compound; space group; case; functional; volume [Å³/atom]; experimental value
magnesium lanthanum vanadium oxide MgLa4V3O12; P-1, triclinic; -; PBE+U; 13; -
InBN2; P3m1, trigonal; -; LDA; 10; -
simple cubic Sb; -; -; PET-MAD-S 1.6 (machine-learned potential); 29; volume 31.55 Å³/atom (diffraction)
Ti2SnSiO8; Pmmm, orthorhombic; P = 16 GPa; SevenNet-0 (machine-learned potential); 10; -
titanium hafnium vanadium silicide TiHf2VSi4; Pmmm, orthorhombic; -; PBEsol; 15; -
Pt4Pd intermetallic; C2/m, monoclinic; -; PBEsol; 15; -
Hg3SeTe2; P3m1, trigonal; -2.4% strain applied along the [0001] axis; optB88-vdW; 34; -
barium strontium titanium oxide BaSrTi2O6; Cm, monoclinic; under biaxial strain of -0.8% in the (010) plane; PBEsol; 12; -
hafnium zirconium oxide HfZrO4; I41/a, tetragonal; under biaxial strain of +3% in the (001) plane; PBE; 12; -
Ti3SiO8; Cmmm, orthorhombic; -; SevenNet-l3i5+D3(BJ) (machine-learned potential); 10; -
In2GaAlS5O; Cm; -; PBEsol; 19; -
CaMgAsBr; Pmm2, orthorhombic; P = 3 GPa; PET-OMAD-S (machine-learned potential); 23; -